r²SCAN+D3(BJ) predicts that hexagonal CdS (P-6m2) has an atomic volume of 20.6 Å³ per atom. In experiments on CdS (F-43m), the volume is 24.81 Å³/atom (diffraction).
GGA-PBE gives monoclinic ZnAl2P2I2 (C2) (+2% equibiaxial strain in (001)) a calculated E_gap of 1.02 eV.
MACE-MPA-0+D3(BJ) (machine-learned potential) predicts that monoclinic Y2ZrO5 (C2/c) (+0.75% equibiaxial strain in (001)) has an atomic volume of 14.6 Å³ per atom.
DFT-LDA gives tetragonal CrS2 (I-42d) a formation energy from the elements of -0.45 eV atom⁻¹.
PET-MAD-S 1.6 (machine-learned potential) gives LaBi (Fm-3m) (on the lattice of LaSb) (remark: without LO-TO splitting) a highest Γ-point phonon frequency of 103 cm^-1.
PW91 gives Pb2CGe (P-4m2) (remark: doubtful: it includes the strain energy of another functional's geometry) a formation energy from the elements of 0.98 eV atom⁻¹.
GGA-PBEsol predicts that Ga3AlAsP2Sb (Aem2) has a crystal density of 4.524 g/cm3, a mean nearest-neighbour distance of 2.406 Å, a cell length a of 8.028 Å, a b-axis length of 8.012 Å and a c of 11.29 Å.
PBEsol+D3(BJ) gives Cd2HgTe3 (C222) (+3% biaxial strain in the (001) plane) a calculated E_gap of 0.00 eV.